Computed values

[DFT (PBEsol)] TiCrCN in R3m (remark: not the ground state): heat of formation = -0.84 eV per atom
[PET-MAD-S 1.6 (machine-learned potential)] trigonal ordered Cd0.5Hg0.5S in P3m1, +0.8% biaxial strain in the (10-10) plane: strain energy per atom = 0.737 meV/atom, direction-averaged in-plane stress σip (positive for tension) = 0.567 GPa
[DFT (r2SCAN)] α-germanium(IV) nitride, +1% biaxial strain in the (10-10) plane: effective mass of electrons = 0.25 m0
[GW (G₀W₀@PBE)] NaCl-type lithium bromide: calculated minimum direct band gap = 7.450 eV [observed: band gap = 7.95 eV (NaCl structure)]
[DFT (PBE)] cubic Ir2Sb in Fm-3m: heat of formation = 0.36 eV per atom
[DFT (PBEsol)] Pt8GeSi3 in P2/m: calculated VBM–CBM gap = 0.00 eV
[rev-vdW-DF2] WMo3Te8 in Pmm2, +4.5% shear strain between [010] and [001]: mean nearest-neighbour distance = 2.728 angstrom, shortest Te nearest-neighbour distance = 2.726 angstrom, longest Te bond length in the first coordination shell = 2.738 angstrom
[DFT (r2SCAN)] cubic ordered Si0.625Ge0.375 in P-43m, -0.75% uniaxial strain along [110]: mean atomic volume = 21.0 Å³ per atom
[DFT (PBEsol)] trigonal Cd5MgSe3Te3 in P3m1, +0.5% uniaxial strain along [0001]: ⟨ε⊥⟩ = -0.152 %
[r²SCAN+D4] BiSbTe3, nanosheet, -3% biaxial strain in its plane (remark: doubtful): IP = 4.94 eV
[PET-OMAD-S (machine-learned potential)] tiemannite (mercuric selenide), +0.75% biaxial strain in the (001) plane (remark: without LO-TO splitting): ω_max(Γ) = 125 cm-1 [observed: unstrained HgSe (F-43m): highest zone-centre phonon = 133 cm⁻¹ (90 K, Raman scattering)]
[DFT (LDA)] 1T-platinum diselenide (remark: without LO-TO splitting): ω_max(Γ) = 221 cm-1
[DFT (PBEsol)] Si5C3Ge2 in R3m, at 10 GPa: a-axis length = 2.978 angstrom, lattice parameter c = 49.26 angstrom, mass per unit volume = 4.238 g/cc, mean nearest-neighbour distance = 2.030 angstrom, shortest Ge nearest-neighbour distance = 2.393 angstrom, longest Ge bond length in the first coordination shell = 2.978 angstrom
[rev-vdW-DF2] trigonal Mo3WSeTe7 in P3m1, +1.5% uniaxial strain along [11-20]: ⟨ε⊥⟩ = -0.319 %
[SevenNet-0 (machine-learned potential)] rhombohedral SnMg2SiO6 in R3: Hill-averaged shear modulus GH = 78.86 GPa, E_VRH = 202.8 GPa, elastic stiffness constant C11 = 319.6 GPa, elastic stiffness constant C12 = 136.8 GPa, elastic stiffness constant C13 = 76.01 GPa, elastic stiffness constant C33 = 237.6 GPa
[DFT (PBE)] rhombohedral ZnSnN2 (zinc tin nitride) in R3m: a-axis length = 3.425 angstrom, lattice parameter c = 16.63 angstrom, mass per unit volume = 6.255 g/cc, mean nearest-neighbour distance = 2.065 angstrom